GGA-PBE predicts that HfCrSi (Pnma) has a bulk modulus B<sub>0</sub> of 176 GPa.
r2SCAN+rVV10 gives InZrTe<sub>2</sub> (R-3m) a bulk modulus B<sub>0</sub> of 39 GPa.
r2SCAN meta-GGA gives LuAuSi (P-6m2) a bulk modulus B<sub>0</sub> of 117 GPa.
GGA-PBE predicts that RhP3 (Im-3) has a bulk modulus B<sub>0</sub> of 151 GPa.
r2SCAN+rVV10 gives Ca<sub>5</sub>Sb<sub>3</sub> (Pnma) a bulk modulus B<sub>0</sub> of 40 GPa.
r2SCAN meta-GGA gives SrIF (P4/nmm) a bulk modulus B<sub>0</sub> of 17 GPa.
r2SCAN+rVV10 predicts that Ca<sub>3</sub>AsN (Pnma) has a bulk modulus B<sub>0</sub> of 67 GPa.
r2SCAN meta-GGA predicts that NiZrS<sub>2</sub> (C2/m) has a bulk modulus B<sub>0</sub> of 100 GPa.
r2SCAN+rVV10 gives CrAsO<sub>3</sub> (P-31c) a bulk modulus B<sub>0</sub> of 49 GPa.
r2SCAN meta-GGA gives MgFeGe (P4/nmm) a bulk modulus B<sub>0</sub> of 86 GPa.
r2SCAN meta-GGA gives YbMgSi (Pnma) a bulk modulus B<sub>0</sub> of 58 GPa.
GGA-PBE gives Li<sub>2</sub>Rh<sub>2</sub>Be<sub>15</sub> (P-6m2) a bulk modulus B<sub>0</sub> of 118 GPa.
GGA-PBE gives CrV<sub>3</sub>N<sub>4</sub> (P-6m2) (no spin) a bulk modulus B<sub>0</sub> of 338 GPa.
r2SCAN meta-GGA predicts that SrRh4SbAs2 (P4/mmm) (no spin) has a bulk modulus B<sub>0</sub> of 99 GPa.
r2SCAN+rVV10 predicts that LiCu<sub>3</sub>S<sub>2</sub> (Ibam) has a bulk modulus B<sub>0</sub> of 52 GPa.
r2SCAN meta-GGA gives NbO<sub>2</sub>F (P3<sub>1</sub>21) a bulk modulus B<sub>0</sub> of 112 GPa. Experimentally, NbO2F (alloy, Pm-3m) has a bulk modulus of 24.8 GPa (synchrotron X-ray diffraction in a diamond anvil cell).
r2SCAN meta-GGA predicts that stannite Cu<sub>2</sub>ZnSiS<sub>4</sub> has a bulk modulus B<sub>0</sub> of 88 GPa.
r2SCAN meta-GGA gives Cu3Au-type MnNi<sub>3</sub> a bulk modulus B<sub>0</sub> of 190 GPa.
r2SCAN+rVV10 gives Bi2ZnB2O7 (P-421m) a bulk modulus B<sub>0</sub> of 131 GPa.
r2SCAN meta-GGA gives arsenopyrite-type FeAsTe a bulk modulus B<sub>0</sub> of 118 GPa.
r2SCAN meta-GGA gives Mn<sub>3</sub>Ge (I4mm) a bulk modulus B<sub>0</sub> of 85 GPa. In experiments on Mn3Ge (hexagonal kagome, antiferromagnetic, P63/mmc), the bulk modulus is 65.9 GPa (single crystal, 300 K, resonant ultrasound spectroscopy).
r2SCAN meta-GGA predicts that MgSn<sub>2</sub>F<sub>6</sub> (P2<sub>1</sub>/c) has a bulk modulus B<sub>0</sub> of 10 GPa.
r2SCAN+rVV10 predicts that LiHo(CN2)2 (C2/m) has a bulk modulus B<sub>0</sub> of 65 GPa.
r2SCAN meta-GGA gives PbZrO<sub>4</sub> (P-42<sub>1</sub>m) a bulk modulus B<sub>0</sub> of 144 GPa.